MACE-MPA-0 (machine-learned potential) predicts that BaSnHfTiO6 in F-43m has a softest optical mode frequency at q = 0 (negative if unstable) of -135.7 1/cm.

r2SCAN+D3(BJ) gives TaSbI in P-6m2 a density of states within about 0.4 eV of the Fermi energy of 0.700 states/eV per atom.

GGA-PBE predicts that InGa2Al3N6 in P3m1 (-2.4% biaxial strain in the (11-20) plane) has a computed bandgap energy of 1.15 eV.

GGA-PBEsol predicts that a two-dimensional structure of WSe2 has an ionization potential (IP) of 5.13 eV.

GGA-PBE gives H2InCrO4 in Pm an a-axis lattice constant of 4.500 Å, a b lattice parameter of 3.164 Å, a c lattice constant of 5.149 Å, a density ρ of 5.274 g/cc, a mean NN distance of 1.414 Å and a lattice parameter β (conventional cell) of 90.45 degrees.

GGA-PBE gives CuTaO3 in R-3c an electron effective mass of 0.59 m₀.

r2SCAN meta-GGA gives a two-dimensional structure of SnSSe a hole conductivity effective mass (directional harmonic mean) of 0.508 m₀.

r2SCAN+rVV10 gives ordered PbZr0.5Ti0.5O3 in P4mm (under biaxial strain of +1.2% in the (001) plane) a computed min. direct gap of 2.296 eV.

GFN1-xTB (tight binding) predicts that ordered In0.5Ga1.5O3 in R3 (+2.4% strain along [0001], no Poisson relaxation) has a softest optical mode frequency at q = 0 (negative if unstable) of 72.93 1/cm.

TPSS gives Ag2MnSn in Fm-3m (using the Ni2MnSn cell parameters) a magnetic moment per atom of 0.90 μB/atom.

EAM (force field) gives B11 TiAg a cell volume per atom of 17.7 A^3/atom. Experiment gives TiAg (P4/mmm) a volume of 17.17 Å³/atom (diffraction).

GGA-PBEsol gives NbCo6Ge6 in P6/mmm a density of states within about 0.4 eV of the Fermi energy of 0.744 states/eV per atom.

HSEsol gives MnS in P63/mmc (using the MnSe cell parameters) a computed bandgap energy of 2.45 eV.

PET-MAD-S 1.6 (machine-learned potential) gives ordered Mo3Al0.5Ga0.5 in Pm-3 a longitudinal wave speed cL in a polycrystal of 6.088 km s⁻¹, an isotropic aggregate VS of 3.596 km s⁻¹ and an elastic-constant Debye temperature TD of 479.4 K.

GGA-PBE predicts that Cs2SnI6 double perovskite (uniaxially strained by -2.25% along [111]) has a cell volume per atom of 48.0 A^3/atom. When unstrained Cs2SnI6 (Fm-3m) is measured, the volume is 43.67 Å³/atom (293 K, diffraction).

optB88-vdW predicts that a sheet of Bi2Sb2STe5 has a computed bandgap energy of 0.86 eV.

DFT-LDA predicts that SC16 GaAs (remark: doubtful) has a softest optical mode frequency at q = 0 (negative if unstable) of 61.69 1/cm.

GGA-PBE predicts that NiAs-type CrTe in P63/mmc has a cell volume per atom of 23.0 A^3/atom. When it is measured, the volume is 21.31 Å³/atom (diffraction).

GGA-PBE gives ordered Sn0.25Ge0.5Si0.25O2 in Cmm2 (under biaxial strain of +1% in the (001) plane) an a-axis lattice constant of 6.373 Å, a b lattice parameter of 6.499 Å, a c lattice constant of 5.865 Å, a density ρ of 5.742 g/cc, a mean NN distance of 1.872 Å and a smallest first-neighbour distance of oxygen of 1.824 Å.

HSE06@PBE gives Al2GaAs3 in I-4m2 (+3% biaxial strain in (110), no Poisson relaxation) a computed min. direct gap of 1.712 eV.

GGA-PBE predicts that Ga4Al4N7As in Pm (-0.8% uniaxial strain along [100]) has an a-axis lattice constant of 5.644 Å, a b lattice parameter of 3.255 Å, a c lattice constant of 10.98 Å, a density ρ of 4.677 g/cc, a mean NN distance of 1.958 Å and a smallest first-neighbour distance of nitrogen of 1.864 Å.

PW91 predicts that Zr4MoN5 in R-3m (using the Ti4MoN5 cell parameters) has a density of states within about 0.2 eV of the Fermi energy of 0.307 states/eV per atom.

RPBE gives Cd3Mn2Te5 in R-3m (FM state) a cell volume per atom of 28.2 A^3/atom.

GGA-PBE gives ZnCuCo4S8 in F-43m (remark: doubtful) a density of states within about 0.4 eV of the Fermi energy of 0.360 states/eV per atom.

B3PW91 gives SnGeS2 in Cm (remark: doubtful: the step to a band edge, which was taken from another method's bands, may not hold here) a computed bandgap energy of 0.16 eV.

GGA-PBE gives V2RuFe in P4/mmm (+1.6% biaxial strain in (100), no Poisson relaxation) a computed bandgap energy of 0.00 eV.

GGA-PBEsol predicts that ordered Hf0.5Zr0.5O2 in Pc (under biaxial strain of +0.8% in the (001) plane) has a hole conductivity effective mass (directional harmonic mean) of 1.717 m₀, an E(ε) − E(0) of 1.714 meV per atom and an average in-plane stress (tensile positive) of 3.431 GPa.

rVV10 gives a two-dimensional structure of GeSc2Se2Te2 a mean NN distance of 2.764 Å, a geometric thickness (center to center of the outermost atoms) of 10.94 Å, an a-axis lattice constant of 4.013 Å and a mean bond length between the Sc site and its 6 nearest neighbours of 2.894 Å.

DFT-LDA gives ordered MoS0.5Se1.5 in Imm2 (under biaxial strain of -1% in the (010) plane) a hole conductivity effective mass (directional harmonic mean) of 0.900 m₀, an E(ε) − E(0) of 2.857 meV per atom and an average in-plane stress (tensile positive) of -2.490 GPa.

GGA-PBE predicts that α-NbPd3 (under biaxial strain of +1.2% in the (100) plane) has a density of states within about 0.2 eV of the Fermi energy of 0.487 states/eV per atom, an average electron speed at the Fermi level of 4.478 10⁵ m/s, an E(ε) − E(0) of 3.189 meV per atom and an average in-plane stress (tensile positive) of 2.593 GPa.

MACE-MPA-0 (machine-learned potential) predicts that CrMoN2 in Pmm2 has a softest optical mode frequency at q = 0 (negative if unstable) of 169.7 1/cm.

PET-OMat-S (machine-learned potential) predicts that Pd2Ag7Cu3Sn4 in Pm has a cell volume per atom of 17.7 A^3/atom.